| compound | symmetry | functional | unit cell dimension a [angstrom] | b lattice parameter [angstrom] | unit-cell edge length c [angstrom] | unit cell parameter beta [degrees] | experimental value |
|---|---|---|---|---|---|---|---|
| TaNi3 | P21/m | B3LYP | 4.558 | 5.108 | 8.685 | 100.92 | a = 4.532, b = 5.125, c = 8.632 Å (quoted cell, on the paper's own axes) |